Computed values

Crystal & Symmetry & Case & observed & Theory & Remark & Result \\
\hline
KUO$_{3}$ & Pm$\bar{3}$m, cubic & - & ordered moment = 0.2 μB (for U, low-temperature neutron powder diffraction) & TM & - & largest local magnetic moment (spin contribution) 1.058 μB \\
Mo$_{2}$Re$_{2}$S$_{3}$Te$_{5}$ & P3m1, trigonal & pressurized to 0.5 GPa & - & HSE03 & - & largest local magnetic moment (spin contribution) 0.808 μB \\
MgVO$_{3}$ & Cmcm, orthorhombic & (010)-plane biaxial strain: -1% & - & DFT-r2SCAN & - & largest local magnetic moment (spin contribution) 1.023 μB; 50th-percentile optical transition energy 7.398 eV; E(ε) − E(0) 1.959 meV per atom; avg. in-plane stress (+ = tension) -2.159 GPa \\
V$_{2}$Sn$_{3}$Se$_{10}$ & C2/m, monoclinic & - & - & HSE06+D3(BJ) & - & largest local magnetic moment (spin contribution) 1.407 μB \\
LiNbO3-type TiNiO$_{3}$ & - & - & TiNiO3 (R-3): ordered moment = 2.3 μB (for Ni, neutron diffraction) & PBEsol+SOC & not the ground state & largest local magnetic moment (spin contribution) 1.495 μB; maximum absolute local orbital moment 0.124 μB \\
CdMoF$_{6}$ & R$\bar{3}$, rhombohedral & - & - & DFT-HSE06 & - & largest local magnetic moment (spin contribution) 1.729 μB \\
SrRuFeO$_{6}$ & P$\bar{3}$1c, trigonal & (0001)-plane biaxial strain: -4.5% & - & DFT-PBEsol & doubtful: two programs disagree under PBEsol & largest local magnetic moment (spin contribution) 1.735 μB; E(ε) − E(0) 42.21 meV per atom \\
Li$_{4}$CoSn$_{2}$S$_{7}$ & C2, monoclinic & - & - & optB86b-vdW & - & largest local magnetic moment (spin contribution) 2.263 μB \\
MnHgBr$_{2}$ & C2/m, monoclinic & - & - & DFT-PBEsol & - & largest local magnetic moment (spin contribution) 4.241 μB \\
Ba$_{4}$TiSn$_{2}$RuO$_{12}$ & R$\bar{3}$m, rhombohedral & - & - & DFT-HSE06 & - & largest local magnetic moment (spin contribution) 1.553 μB \\
NiTa$_{2}$O$_{6}$ (nickel tantalate) & P$\bar{4}$2$_{1}$m, tetragonal & - & NiTa2O6 (P42/mnm): ordered moment = 1.6 μB (for Ni, 1.5 K, neutron powder diffraction) & DFT-r2SCAN & - & largest local magnetic moment (spin contribution) 1.673 μB; 50th-percentile optical transition energy 7.153 eV; E − E(P42/mnm ordering) 17.24 meV per atom \\
CsOsF6 & R-3m & +1% uniaxial strain along [1-100] & - & rVV10 & - & largest local magnetic moment (spin contribution) 2.191 μB \\